Computed values

InCuBi2Se5 (space group No. 36)
functional: r2SCAN+rVV10
average volume per atom: 25 Å³/atom

CsLuP2O7 (space group P21/c)
functional: r2SCAN meta-GGA
average volume per atom: 16 Å³/atom

NiV2O10Se2 (space group No. 2)
functional: r2SCAN+U
average volume per atom: 12 Å³/atom

In5CrZr (space group No. 123)
functional: r2SCAN meta-GGA
average volume per atom: 22 Å³/atom

FeRbSeS (space group No. 12)
functional: r2SCAN+rVV10
average volume per atom: 27 Å³/atom

Ni9SiSb2 (space group No. 123)
functional: r2SCAN meta-GGA
average volume per atom: 12 Å³/atom

Pt3NiMg4 (space group No. 139)
functional: r2SCAN meta-GGA
average volume per atom: 15 Å³/atom

RbK5Te3 (space group C2/c)
functional: r2SCAN+rVV10
average volume per atom: 46 Å³/atom

Bi2Ca (space group No. 141)
functional: r2SCAN+rVV10
average volume per atom: 31 Å³/atom
measured: Bi2Ca (Cmcm): volume = 30.82 Å³/atom (diffraction)

CuK2GeBr5 (space group No. 36)
functional: r2SCAN+rVV10
average volume per atom: 29 Å³/atom

K2Rb2OI2 (space group No. 139)
functional: r2SCAN+rVV10
average volume per atom: 36 Å³/atom

MnPtZn2 (space group Fm-3m)
functional: r2SCAN meta-GGA
average volume per atom: 14 Å³/atom